{"formula": "BN", "sg": "F-43m", "xc": "PET-OMAD-S (machine-learned potential)", "Vickers hardness (empirical model) [GPa]": 50.90, "polycrystalline longitudinal sound velocity [km s⁻¹]": 15.20, "polycrystalline transverse sound velocity [km s⁻¹]": 9.788, "θD^el [K]": 1775, "observed": "Vickers hardness 63 GPa, longitudinal speed of sound 16365 m/s, or 16.365 km/s (cubic, polycrystal, sintered single-phase compact), transverse speed of sound 11200 m/s (zinc blende, orientational average, inelastic X-ray scattering), Debye temperature 1730 K (cubic, zinc blende)"}